Simulation summary

Task: estimate the PET-OMAD-S (machine-learned potential) result for molybdenum phosphide (MoP) in No. 194 (initially P63/mmc).
Answer: volume 14 Å³ per atom
When MoP (P-6m2) is measured, the volume is 14.35 Å³/atom (diffraction).

Task: estimate the GFN1-xTB (tight binding) result for Ge5Si4Sn in No. 160 (biaxial ε_∥ = -2.25%, (0001) plane).
Answer: volume 23 Å³ per atom

Q: What does LDA give for zinc blende indium phosphide (+0.75% uniaxial deformation along [110])?
A: The volume is 25 Å³ per atom.
Measurements on unstrained InP (F-43m) find a volume of 25.27 Å³/atom (diffraction).

Task: estimate the SevenNet-0 (machine-learned potential) result for C4NbZr3 in No. 166 (biaxial ε_∥ = +2%, (0001) plane).
Answer: volume 13 Å³ per atom

Task: estimate the GFN1-xTB (tight binding) result for GeSn in No. 119 (+1% uniaxial deformation along [110]).
Answer: volume 20 Å³ per atom

Q: What does r²SCAN give for Si4Ti3Zr in No. 11 (+0.75% uniaxial deformation along [010])?
A: The volume is 16 Å³ per atom.

Q: What does r²SCAN give for BaHgBi in P63/mmc (at 1 GPa)?
A: The volume is 35 Å³ per atom.

Q: What does PBEsol give for Co3GeRuSi3 in No. 146?
A: The volume is 12 Å³ per atom.

Task: estimate the PBE result for CuAu-ordered AsGa2P in No. 115.
Answer: volume 22 Å³ per atom

Q: What does PBEsol give for Al2Ge2Ni7 in No. 187?
A: The volume is 12 Å³ per atom.

Task: estimate the PBE result for FeNi in No. 221.
Answer: volume 12 Å³ per atom
As measured, FeNi (P4/mmm) has a volume of 11.49 Å³/atom (diffraction).

Task: estimate the r²SCAN result for Cd2OS in No. 123.
Answer: volume 17 Å³ per atom

Task: estimate the PW91 result for Ge2PbSn in No. 115.
Answer: volume 32 Å³ per atom

Q: What does rev-vdW-DF2 give for Mo4S3Se5 in No. 8?
A: The volume is 20 Å³ per atom.

Task: estimate the PBEsol result for NbTaW2 in No. 10.
Answer: volume 16 Å³ per atom

Task: estimate the MACE-MPA-0+D3(BJ) (machine-learned potential) result for bismuth disulfide (BiS2) in No. 12 (+0.8% uniaxial deformation along [100]).
Answer: volume 23 Å³ per atom

Q: What does SevenNet-0 (machine-learned potential) give for CdMg4O6Zn in No. 164 (+1% uniaxial deformation along [11-20])?
A: The volume is 10 Å³ per atom.

Q: What does LDA give for Ni in Fm-3m?
A: The volume is 10 Å³ per atom.
Measurements on it find a volume of 10.94 Å³/atom (293 K, diffraction).

Q: What does PBE give for Cl6CsKTe in No. 216?
A: The volume is 33 Å³ per atom.

Q: What does PET-MAD-S 1.6 (machine-learned potential) give for As2BiCl2Li3 in No. 42 (under 3 GPa pressure)?
A: The volume is 20 Å³ per atom.

Task: estimate the PET-OMat-S+D3(BJ) (machine-learned potential) result for NaMgF3 in Pnma.
Answer: volume 11 Å³ per atom
In the lab, NaMgF3 (Pnma) shows a volume of 11.27 Å³/atom (275 K, diffraction).

Q: What does PBEsol give for CdMgO6Sn2 in No. 31 (biaxial ε_∥ = -0.75%, (001) plane)?
A: The volume is 12 Å³ per atom.

Task: estimate the PET-OMat-S (machine-learned potential) result for AgGeLiS3 in No. 4.
Answer: volume 22 Å³ per atom

Q: What does WC give for AgSScTe in No. 25?
A: The volume is 22 Å³ per atom.